{"formula": "MoTeSe", "sg": "No. 187", "xc": "r²SCAN+rVV10", "hole effective mass in the ab plane [m_e]": 0.94, "effective hole mass along the crystallographic c axis [m_e]": 14}
{"formula": "Tl2Pb(TeO3)2", "sg": "No. 166", "xc": "r²SCAN+rVV10 shifted to the HSE06 gap", "direct absorption onset at α = 1 μm⁻¹ [eV]": 3.03, "computed offset of the absorption onset above the band gap [eV]": 0.00, "direct absorption onset at α = 10 μm⁻¹ [eV]": 3.78, "linear absorption coefficient (direct transitions, 589 nm) [per μm]": 0.00, "η_max of an ideal 0.5 μm thick solar cell (direct transitions only) [%]": 4.0}
{"formula": "Ba2CaNi3F12", "sg": "No. 166", "xc": "r²SCAN+U", "Curie-Weiss temperature θCW [K]": -39}
{"formula": "OsOF4", "sg": "P21/c", "xc": "r2SCAN meta-GGA", "r2SCAN gap without SOC [eV]": 1.01}
{"formula": "NaZnP", "sg": "No. 129", "xc": "r2SCAN meta-GGA", "electron band mass [m_e]": 0.28}
{"formula": "HgReO4", "sg": "No. 14", "xc": "r²SCAN+rVV10", "electron effective mass parallel to the layers [m_e]": 2.6, "electron DOS mass mde [m_e]": 4.7, "CB effective density of states at 300 K [per cm³]": 2.6e+20, "energy difference between the first and second conduction bands [eV]": 0.00, "hole effective mass mh* [m_e]": 3.2, "in-plane effective mass of holes [m_e]": 2.8}
{"formula": "Y3Ir2Si4", "sg": "No. 12", "xc": "r2SCAN meta-GGA", "imaginary part of the dielectric constant due to interband transitions at 3 eV": 14, "imaginary part of the dielectric constant due to interband transitions at 5 eV": 8.9}
{"formula": "La3CuO2S3", "sg": "No. 62", "xc": "r2SCAN meta-GGA", "average volume per atom [Å^3/atom]": 19.3, "experiment": "volume 19.20 Å³/atom (diffraction)"}
{"formula": "ZrSnSe3S", "sg": "Pmn21", "xc": "r²SCAN+rVV10", "B [GPa]": 24.6}
{"formula": "AgAuSnSe4", "sg": "No. 74", "case": "119Sn Mössbauer spectrum", "xc": "r²SCAN+rVV10", "Sn isomer shift δ (vs. CaSnO3 or SnO2) [mm/s]": 1.62, "quadrupole splitting ΔEQ of Sn [mm/s]": 0.86, "main component Vzz of the EFG tensor at Sn [×10²¹ V/m²]": -10.3, "electric field gradient asymmetry η at the tin nucleus": 0.23}
{"formula": "K2UTiN4", "sg": "No. 10", "xc": "r²SCAN shifted to the HSE06 gap", "computed offset of the absorption onset above the band gap [eV]": 0.66, "direct absorption onset at α = 10 μm⁻¹ [eV]": 2.77, "linear absorption coefficient (direct transitions, 589 nm) [per μm]": 0.12, "η_max of an ideal 0.5 μm thick solar cell (direct transitions only) [%]": 11.5}
{"formula": "Ca3CoRhO6", "sg": "P-1", "xc": "HSE06 hybrid DFT", "computed minimum direct band gap [eV]": 1.61}
{"formula": "Pd4Cu2Ag3", "sg": "No. 12", "xc": "r2SCAN meta-GGA", "small-sphere absorption in water over the 400–700 nm range [μm²/μm³]": 21, "small-sphere absorption in water over the 700–1350 nm range [μm²/μm³]": 5.0}
{"formula": "CaLa5Pt6", "sg": "No. 71", "xc": "r2SCAN meta-GGA", "L*": 75, "a* value": 0.00, "CIELAB b*": 3, "metric chroma C*ab": 3}
{"formula": "La3Co3Ag", "sg": "No. 176", "xc": "r2SCAN meta-GGA", "La 5d projected DOS at the Fermi level (states/eV per La atom)": 0.81, "La 4f projected DOS at the Fermi level (states/eV per La atom)": 0.072, "Co 3d projected DOS at the Fermi level (states/eV per Co atom)": 0.81, "Ag 4d projected DOS at the Fermi level (states/eV per Ag atom)": 0.032}
{"formula": "Sr2VCl6", "sg": "No. 14", "xc": "r²SCAN+U+rVV10", "main component Vzz of the EFG tensor at Sr [×10²¹ V/m²]": -2.93, "electric field gradient asymmetry η at the strontium nucleus": 0.41, "magnitude of the Sr quadrupole coupling constant [MHz]": 21.6, "maximum strontium nuclear quadrupole resonance (NQR) frequency [MHz]": 3.55, "main component Vzz of the EFG tensor at V [×10²¹ V/m²]": -1.41, "electric field gradient asymmetry η at the vanadium nucleus": 0.81}